* D019 WCo<sub>3</sub> in No. 194, biaxially strained by +0.8% in the (10-10) plane: DFT-PBEsol lattice constant c 4.077 Å, ρ<sub>calc</sub> 13.29 g/cm³, mean NN distance 2.464 Å, shortest Co–neighbor distance in the first coordination shell 2.447 Å, distance from cobalt to the furthest atom in its first coordination sphere 2.620 Å, out-of-plane strain normal to (10-10) -0.553 %; vs experimental value: unstrained WCo3 (P63/mmc): a = 5.12, c = 4.116 Å (quoted from experiment)
* Au<sub>2</sub>WSe in No. 166: DFT-PBEsol (remark: doubtful) lattice constant c 18.95 Å
* Pd2Co3Pt2Ni in I-4m2, +1.5% biaxial strain in the (100) plane: DFT (r2SCAN) lattice constant c 14.80 Å, ρ<sub>calc</sub> 13.09 g/cm³, mean NN distance 2.616 Å, shortest Ni–neighbor distance in the first coordination shell 2.615 Å, distance from nickel to the furthest atom in its first coordination sphere 2.684 Å, out-of-plane strain normal to (100) -2.411 %
* CaSb in No. 194, biaxially strained by +1.5% in the (0001) plane: DFT (r2SCAN) (remark: doubtful: the k-mesh, or the interpolation on it, may be too coarse) lattice constant c 6.532 Å, ρ<sub>calc</sub> 4.018 g/cm³, mean NN distance 3.248 Å, shortest Ca–neighbor distance in the first coordination shell 3.248 Å, distance from calcium to the furthest atom in its first coordination sphere 3.248 Å, out-of-plane strain normal to (0001) -0.496 %
* Rh<sub>3</sub>Cu<sub>2</sub> in No. 166: DFT (r2SCAN) (remark: doubtful: two programs disagree under PBEsol) lattice constant c 31.84 Å
* Nb<sub>11</sub>Ta in No. 65: DFT (r2SCAN) lattice constant c 6.599 Å, ρ<sub>calc</sub> 9.235 g/cm³, mean NN distance 2.851 Å
* CuSiP<sub>2</sub> in No. 122, -1.2% uniaxial deformation along [100]: DFT (r2SCAN) lattice constant c 10.24 Å, ρ<sub>calc</sub> 3.606 g/cm³, mean NN distance 2.255 Å, shortest Si–neighbor distance in the first coordination shell 2.256 Å, distance from silicon to the furthest atom in its first coordination sphere 2.260 Å, mean transverse strain ε<sub>trans</sub> 0.579 %
* PbO<sub>2</sub> in No. 141, biaxially strained by +1% in the (100) plane: DFT (r2SCAN) lattice constant c 10.86 Å, ρ<sub>calc</sub> 8.172 g/cm³, mean NN distance 2.169 Å, shortest O–neighbor distance in the first coordination shell 2.168 Å, distance from oxygen to the furthest atom in its first coordination sphere 2.196 Å, out-of-plane strain normal to (100) -0.789 %; vs experimental value: unstrained PbO2 (β, P42/mnm): density = 9.63 g/cm³